First-principles data

Formula  Space group  Case  Theory  Remark  Result  experimental value
TiNbCr4  F-43m  -  r²SCAN  -  unit cell dimension a 6.866 Å; density 7.157 g/cm3; avg. NN distance r<sub>NN</sub> 2.567 Å  -
ThCs2I6  P-3m1  -  r²SCAN  -  unit cell dimension a 8.566 Å; c-axis length 7.011 Å; density 4.694 g/cm3; avg. NN distance r<sub>NN</sub> 3.317 Å; average I nearest-neighbor distance 3.071 Å  -
trigonal BaSrAg<sub>2</sub>P<sub>2</sub>  #164  under biaxial strain of -1.2% in the (0001) plane  r²SCAN  -  unit cell dimension a 4.401 Å; c-axis length 8.697 Å; density 5.720 g/cm3; avg. NN distance r<sub>NN</sub> 2.806 Å; shortest Ba–neighbor distance in the first coordination shell 3.406 Å; d<sub>max</sub> from Ba to its first coordination shell 3.428 Å  -
Hf2RhAu3  P4mm  -  r²SCAN  -  unit cell dimension a 3.503 Å; c-axis length 8.689 Å; density 16.37 g/cm3; avg. NN distance r<sub>NN</sub> 2.821 Å; shortest Au–neighbor distance in the first coordination shell 2.799 Å; d<sub>max</sub> from Au to its first coordination shell 3.028 Å  -
A15 Nb<sub>3</sub>Ir  -  -  r²SCAN  -  unit cell dimension a 5.150 Å; density 11.45 g/cm3; avg. NN distance r<sub>NN</sub> 2.651 Å; mean interatomic distance between niobium and its 14 nearest neighbouring atoms 2.992 Å  a = 5.131 Å (diffraction), density 11.52 g/cm³
LaRuSn  P4/nmm  -  r²SCAN  -  unit cell dimension a 4.609 Å; c-axis length 7.153 Å; density 7.841 g/cm3; avg. NN distance r<sub>NN</sub> 2.844 Å  -
cubic Ti<sub>2</sub>MoPd  #225  -  r²SCAN  -  unit cell dimension a 6.271 Å; density 8.027 g/cm3; avg. NN distance r<sub>NN</sub> 2.716 Å  -
tetragonal CdS  #136  -  r²SCAN  -  unit cell dimension a 7.129 Å; c-axis length 4.197 Å; density 4.500 g/cm3; avg. NN distance r<sub>NN</sub> 2.516 Å  CdS (hexagonal, P63mc): density 4.83 g/cm³ (293 K)
monoclinic CuHg<sub>2</sub>GaTe<sub>3</sub>S  #8  under biaxial strain of +2.4% in the (001) plane  GGA-PBEsol  -  unit cell dimension a 8.694 Å; unit-cell parameter b 8.774 Å; c-axis length 7.348 Å; density 6.931 g/cm3; avg. NN distance r<sub>NN</sub> 2.489 Å; shortest Te–neighbor distance in the first coordination shell 2.577 Å  -
cubic NiCuTe  #216  -  r²SCAN  -  unit cell dimension a 5.825 Å; density 8.394 g/cm3; avg. NN distance r<sub>NN</sub> 2.522 Å; shortest Te–neighbor distance in the first coordination shell 2.522 Å; d<sub>max</sub> from Te to its first coordination shell 2.522 Å  -
Al4Te3SeAt4  P1  at 1 GPa  HSE06+D3  -  unit cell dimension a 8.031 Å; unit-cell parameter b 8.127 Å; c-axis length 8.397 Å; density 5.598 g/cm3; avg. NN distance r<sub>NN</sub> 2.551 Å; shortest Al–neighbor distance in the first coordination shell 2.456 Å  -
cubic Cu<sub>3</sub>Ge  #221  -  r²SCAN  -  unit cell dimension a 3.676 Å; density 8.801 g/cm3; avg. NN distance r<sub>NN</sub> 2.599 Å  -
tetragonal Sc<sub>2</sub>AuIn  #123  under 1 GPa  r²SCAN  -  unit cell dimension a 3.356 Å; c-axis length 7.345 Å; density 8.064 g/cm3; avg. NN distance r<sub>NN</sub> 2.959 Å  -
cinnabar (HgS)  P3221  +2% biaxial strain in the (0001) plane  r2SCAN+D3(BJ)  doubtful: two programs disagree under rev-vdW-DF2  unit cell dimension a 4.268 Å  unstrained HgS (cinnabar, P3121): a = 4.14, c = 9.49 Å
cubic MnCoTe  #216  -1.5% [111] uniaxial strain  r²SCAN  -  unit cell dimension a 5.834 Å; density 8.079 g/cm3; avg. NN distance r<sub>NN</sub> 2.505 Å; shortest Mn–neighbor distance in the first coordination shell 2.503 Å; d<sub>max</sub> from Mn to its first coordination shell 2.534 Å; mean ε<sub>trans</sub> 0.452 %  -
monoclinic Si<sub>3</sub>GeC<sub>6</sub>  #8  under biaxial strain of -0.75% in the (100) plane  HSE  -  unit cell dimension a 15.66 Å; unit-cell parameter b 3.005 Å; c-axis length 4.377 Å; density 3.843 g/cm3; avg. NN distance r<sub>NN</sub> 1.726 Å; shortest C–neighbor distance in the first coordination shell 1.608 Å  -
Cs3RbTe2  P-4m2  -1.5% biaxial strain in the (001) plane  r²SCAN  -  unit cell dimension a 6.179 Å; c-axis length 8.993 Å; density 3.576 g/cm3; avg. NN distance r<sub>NN</sub> 3.810 Å; shortest Rb–neighbor distance in the first coordination shell 3.789 Å; d<sub>max</sub> from Rb to its first coordination shell 3.789 Å  -
orthorhombic Sc<sub>3</sub>SiTe<sub>2</sub>  #71  -  r²SCAN  -  unit cell dimension a 4.044 Å; unit-cell parameter b 5.716 Å; c-axis length 12.43 Å; density 4.835 g/cm3; avg. NN distance r<sub>NN</sub> 2.778 Å  -
tetragonal MgPdGa  #107  -  r²SCAN  -  unit cell dimension a 3.267 Å; c-axis length 8.935 Å; density 6.981 g/cm3; avg. NN distance r<sub>NN</sub> 2.684 Å  -
rhombohedral graphite (C)  R-3m  -2.4% biaxial strain in the (0001) plane  r2SCAN+rVV10  -  unit cell dimension a 2.398 Å; c-axis length 9.936 Å; density 2.417 g/cm3; avg. NN distance r<sub>NN</sub> 1.385 Å; shortest C–neighbor distance in the first coordination shell 1.385 Å; d<sub>max</sub> from C to its first coordination shell 1.385 Å  unstrained C (graphite, rhombohedral (β), R-3m): a = 2.46, c = 10.1 Å; unstrained C (phase not stated): density 2200 kg/m³ (293 K, solid carbon)
InBNP  R3m  -  r²SCAN  -  unit cell dimension a 3.377 Å; c-axis length 16.91 Å; density 5.090 g/cm3; avg. NN distance r<sub>NN</sub> 1.816 Å; shortest B–neighbor distance in the first coordination shell 1.524 Å; d<sub>max</sub> from B to its first coordination shell 1.524 Å  -
WC-type MoP  -  -  r²SCAN  -  unit cell dimension a 3.237 Å; c-axis length 3.182 Å; density 7.301 g/cm3; avg. NN distance r<sub>NN</sub> 2.454 Å; mean interatomic distance between phosphorus and its 6 nearest neighbouring atoms 2.454 Å  a = 3.23, c = 3.2 Å (WC type), density 7.34 g/cm³
monoclinic AgTaO<sub>3</sub>  #12  under biaxial strain of +1.6% in the (010) plane  r²SCAN  -  unit cell dimension a 9.676 Å; unit-cell parameter b 8.221 Å; c-axis length 7.330 Å; density 7.693 g/cm3; avg. NN distance r<sub>NN</sub> 1.970 Å; shortest O–neighbor distance in the first coordination shell 1.814 Å  unstrained AgTaO3 (perovskite type): density 9.244 g/cm³ (X-ray cell volume)
rhombohedral CdZn<sub>4</sub>S<sub>5</sub>  #160  -  HSE  -  unit cell dimension a 3.891 Å; c-axis length 48.06 Å; density 4.223 g/cm3; avg. NN distance r<sub>NN</sub> 2.363 Å; shortest Zn–neighbor distance in the first coordination shell 2.342 Å; d<sub>max</sub> from Zn to its first coordination shell 2.375 Å  -